When InGaO3 (R32) (-1% biaxial strain in the (0001) plane) is calculated with PBEsol, the theoretical E_gap is 1.69 eV. Experiment gives unstrained InGaO3 (β-Ga2O3 type, C2/m) a band gap of 3.3 eV (approximate).
When a nanosheet of tungsten ditelluride is calculated with PBE0@PBE, the theoretical E_gap is 2.40 eV.
When chalcopyrite BeSnAs2 (uniaxial strain ε = +1% along [110]) is calculated with PBEsol, the theoretical E_gap is 0.56 eV.
When trigonal Tl3BiSbCl9 (P3m1, trigonal) is calculated with HSE06@PBE, the theoretical E_gap is 3.34 eV.
We ran HSE06@PBE on monoclinic Ga2Al5As7 (gallium aluminum arsenide) (C2, monoclinic) (C2 chemical order, 48% hetero-pairs) and found that its theoretical E_gap is 2.09 eV.
We ran PBE on hexagonal TiMoN2 (titanium molybdenum nitride) (P-6, hexagonal) (+2% uniaxial deformation along [11-20], cell otherwise fixed) and found that its theoretical E_gap is 0.00 eV.
We ran PBE on rhombohedral Sc4InAl2N7 (scandium indium aluminum nitride) (R3m, rhombohedral) (uniaxial strain ε = +1.5% along [1-100]) and found that its theoretical E_gap is 0.81 eV.
When rhombohedral ScBi2TiO6 (scandium bismuth titanium oxide) (R3, rhombohedral) is calculated with LAK, the theoretical E_gap is 0.00 eV.
We ran HSE06 on ZrO2 (P42/nmc) and found that its theoretical E_gap is 5.77 eV. Experimentally, it has a band gap of 5.8 eV (tetragonal).
We ran revPBE on hexagonal NaSnN (sodium tin nitride) (P63mc, hexagonal) (uniaxial strain ε = -3% along [0001]) and found that its theoretical E_gap is 0.93 eV.
When trigonal LaAgOSe (P3m1, trigonal) is calculated with r2SCAN, the theoretical E_gap is 0.27 eV.
When rhombohedral Li2NbSbO6 (R3, rhombohedral) is calculated with PBEsol, the theoretical E_gap is 3.01 eV.
We ran HSE06 on K2TaNbO6 (P4/mmm) (+4.5% uniaxial strain along [100], other dimensions held) and found that its theoretical E_gap is 2.80 eV. Experimentally, unstrained KTa0.5Nb0.5O3 (alloy) has a band gap of 3.6 eV.
We ran HSE06 on orthorhombic Zr11VO24 (zirconium vanadium oxide) (Pmm2, orthorhombic) and found that its theoretical E_gap is 3.03 eV.
When Ti2PtPdSi2 (Pmn21) (+3% biaxial strain in the (100) plane, other dimensions held) is calculated with r2SCAN, the theoretical E_gap is 0.00 eV.
When hexagonal tungsten disulfide (P63/mmc, hexagonal) ((0001) in-plane biaxial strain of +3.6%) is calculated with LDA, the theoretical E_gap is 0.50 eV. Experimentally, unstrained WS2 (P63/mmc) has a band gap of 1.49 eV (scanning tunnelling spectroscopy).
We ran HSE06@PBE on proustite silver thioarsenite and found that its theoretical E_gap is 1.67 eV. Experiment gives it a band gap of 2.0 eV (approximate).
When monoclinic Si11C (Cm, monoclinic) (under +4.5% shear between [010] and [001]) is calculated with GFN1-xTB (tight binding), the theoretical E_gap is 0.00 eV.
We ran LAK on Ni2Al5 (R-3m) (-0.8% biaxial strain in the (0001) plane) and found that its theoretical E_gap is 0.00 eV.
We ran r2SCAN on tetragonal tantalum phosphide (I41md, tetragonal) (uniaxial strain ε = -3% along [100]) and found that its theoretical E_gap is 0.00 eV. As measured, unstrained TaP (I41md) has a band gap of 0 eV (metallic, no gap).
We ran r2SCAN0 on ScTaO4 (P-4m2) and found that its theoretical E_gap is 5.21 eV.
When zinc telluride is calculated with PBE, the theoretical E_gap is 1.07 eV. In experiments on it, the band gap is 2.3 eV (bulk).
When tetragonal HfZrGe2O8 (P422, tetragonal) ((001) in-plane biaxial strain of -2.4%) is calculated with PBEsol, the theoretical E_gap is 3.72 eV.
We ran RPBE on rhombohedral chromia (R-3c, rhombohedral) (under +2.4% shear between [11-20] and [1-100]) and found that its theoretical E_gap is 1.55 eV. As measured, unstrained Cr2O3 (R-3c) has a band gap of 3.4 eV.
We ran PBEsol on monoclinic Ag2Cu3InSn2 intermetallic (Pm, monoclinic) (+2% uniaxial deformation along [010], cell otherwise fixed) and found that its theoretical E_gap is 0.00 eV.
When tetragonal LiBeAs (lithium beryllium arsenide) (P4/nmm, tetragonal) (uniaxial strain ε = -2% along [100]) is calculated with PBE, the theoretical E_gap is 0.85 eV.
When hexagonal LaInGa intermetallic (P-6m2, hexagonal) ((10-10) in-plane biaxial strain of +1.5%) is calculated with PBEsol, the theoretical E_gap is 0.00 eV.
We ran GW (G0W0 from PBE) on 3C-SiC (F-43m) (at 7.5 GPa) and found that its theoretical E_gap is 2.22 eV. When SiC (3C, F-43m) at ambient pressure is measured, the band gap is 2.4 eV (300 K).
We ran r2SCAN0 on cubic SnTiO3 (Pm-3m) and found that its theoretical E_gap is 2.96 eV. Experiment gives SnTiO3 (R-3) a band gap of 1.82 eV (powder, diffuse reflectance).
When rhombohedral barium titanate (R3m, rhombohedral) (pressurized to 4 GPa) is calculated with PBEsol, the theoretical E_gap is 2.35 eV. As measured, BaTiO3 (tetragonal, P4mm) at ambient pressure has a band gap of 3.3 eV.
When tetragonal Ni3AuIn2 intermetallic (I4mm, tetragonal) is calculated with r2SCAN, the theoretical E_gap is 0.00 eV.
When TiSe (P63/mmc) (-1.2% biaxial strain in the (0001) plane) is calculated with rev-vdW-DF2, the theoretical E_gap is 0.00 eV.